First-principles data

PBE+D3(BJ) run on InAs, (110) film, about 9 Å thick finished: ionization potential (IP) = 4.89 eV
rev-vdW-DF2 run on MoWTe4 [Pmma, no. 51], 2D form, layer number N = 1 finished: ionization potential (IP) = 5.00 eV
HSEsol run on SnHgNP [P3m1, no. 156], (11-20)-oriented surface, d_slab = 7.9 Å finished: ionization potential (IP) = 5.75 eV
HSE06@PBE run on Sn2SiGeSe4S4, 2D form finished: ionization potential (IP) = 6.54 eV
PBE+D3(BJ) run on GeS2, sheet finished: ionization potential (IP) = 5.70 eV
SCAN run on rhombohedral aluminum carbide [R-3m, no. 166], (11-20)-oriented surface, d_slab = 8.3 Å finished: ionization potential (IP) = 4.92 eV
PBE+D3(BJ) run on LiInO2 [I41/amd], (001) surface, 9.5 Å film finished: ionization potential (IP) = 5.22 eV
HSE06@PBE run on SnPtS4 [C2/m], sheet, 1 layer finished: ionization potential (IP) = 6.70 eV
rSCAN run on HfO2 [Pca21], (100) surface, 5.2 Å film finished: ionization potential (IP) = 7.79 eV
PBE run on AlGa2PAs2 [Imm2, no. 44], (010)-oriented surface, d_slab = 8.0 Å finished: ionization potential (IP) = 5.15 eV
HSE06 run on Hf2Se3S, 2D form finished: ionization potential (IP) = 6.07 eV
r2SCAN+D3(BJ) run on Zn2Cd2SeTe3 [R3m, no. 160], (11-20)-oriented surface, d_slab = 11.1 Å finished: ionization potential (IP) = 5.58 eV
PBE run on HgMgSeTe [R3m, no. 160], (11-20)-oriented surface, d_slab = 8.9 Å finished: ionization potential (IP) = 5.45 eV
HSE06@PBE run on SrBaO2 [R-3m, no. 166], (11-20)-oriented surface, d_slab = 9.6 Å finished: ionization potential (IP) = 3.98 eV
HSE06@PBE run on GaAlP2 [R3m], (11-20) surface, 3.9 Å film finished: ionization potential (IP) = 6.31 eV
HSE06@PBE run on orthorhombic germanium monosulfide, 2D form, 3 ML finished: ionization potential (IP) = 5.22 eV [experiment: GeS (orthorhombic layered, Pnma): ionisation energy = 5.74 eV (XPS)]
r2SCANh run on delafossite copper indium oxide [R-3m, no. 166], (11-20)-oriented surface, d_slab = 6.6 Å finished: ionization potential (IP) = 5.09 eV
PBEsol run on Sc3AlN4 [C2/m], (010) surface, 7.7 Å film finished: ionization potential (IP) = 3.50 eV
r2SCAN run on CsI, (110) film, about 10 Å thick, with Tl for the outermost Cs finished: ionization potential (IP) = 5.84 eV
r2SCAN run on rock-salt ScN [Fm-3m], (001) surface, 6.8 Å film finished: ionization potential (IP) = 3.67 eV
PBEsol run on SiGeO4 [I41md, no. 109], (110)-oriented surface, d_slab = 8.6 Å finished: ionization potential (IP) = 8.45 eV
PBE+D2 run on rhombohedral molybdenum disulfide, 2D form, 4 ML (remark: doubtful) finished: ionization potential (IP) = 5.07 eV [experiment: MoS2 (2H monolayer, P63/mmc): ionisation energy = 6.02 eV (monolayer, UPS)]
revPBE run on rock-salt CaTe [Fm-3m], (110) surface, 15.6 Å film finished: ionization potential (IP) = 4.16 eV
PBEsol run on galena (lead sulfide), (001)-oriented surface, d_slab = 15.0 Å finished: ionization potential (IP) = 4.28 eV [experiment: PbS (Fm-3m): ionisation energy = 5 eV (photoemission threshold)]